Computed values

1. Hf₂SSe₃, 2D form, +1.5% biaxial strain in its plane: HSE06@PBE conduction band minimum below the vacuum level 4.63 eV
2. In₃GaN₄ (space group Pm), +2.4% shear strain between [010] and [100]: LDA strain energy E_s 1.437 meV atom⁻¹, shearing stress 1.351 GPa
3. half-Heusler NbFeBi: PET-OMat-S (machine-learned potential) V/N 18.8 Å3/atom
4. Ti₂PdPtGeSi (space group Pmm2): GGA-PBEsol ΔE_f -0.82 eV atom⁻¹
5. yttrium niobate (YNbO₄) (space group P2₁/c), +2.4% biaxial strain in the (001) plane: r²SCAN a 5.976 angstrom, unit cell dimension b 5.089 angstrom, c-axis length 5.705 angstrom, mass density 5.042 g/cc, average nearest-neighbour interatomic distance 2.018 angstrom, shortest Y–neighbor distance in the first coordination shell 2.230 angstrom [measured: unstrained YNbO4 (C2/c): density = 5.52 g/cm³]
6. simple cubic bismuth: GGA-PBE V/N 35.2 Å3/atom [measured: Bi (R-3m): volume = 34.99 Å³/atom (4 K, diffraction)]
7. B1 lanthanum arsenide, -0.5% uniaxial strain along [111]: GGA-PBEsol a 6.107 angstrom, mass density 6.237 g/cc, average nearest-neighbour interatomic distance 3.053 angstrom, shortest La–neighbor distance in the first coordination shell 3.053 angstrom, distance from lanthanum to the furthest atom in its first coordination sphere 3.053 angstrom, average lateral strain 0.163 % [measured: unstrained LaAs (NaCl type, Fm-3m): a = 6.137 Å]
8. Ti₃N₂O₃ (space group Cmc2₁): GGA-PBEsol V/N 11.4 Å3/atom
9. CsRbH2 (space group R-3m): GGA-PBE Hill-averaged shear modulus G_H 7.55 GPa, Hill Young's modulus E_H 18.18 GPa, C11 19.61 GPa, C12 5.10 GPa, C13 5.72 GPa
10. La2TaNbO8 (space group P2): GGA-PBEsol shortest Nb–neighbor distance in the first coordination shell 1.855 angstrom, distance from niobium to the furthest atom in its first coordination sphere 2.229 angstrom
11. InGa₂Al₃Sb₆ (space group P31m): PET-MAD-S 1.6 (machine-learned potential) C44 21.70 GPa, VRH Poisson's ratio 0.268, estimated Vickers hardness (empirical correlation) 4.067 GPa, polycrystalline longitudinal sound velocity 4.168 km s⁻¹, transverse acoustic velocity v_T in polycrystalline form 2.346 km s⁻¹, θ_D from the mean sound velocity 249.7 K
12. Ru₂PtNi (space group P2/m), at 3 GPa: GGA-PBE calculated energy band gap 0.00 eV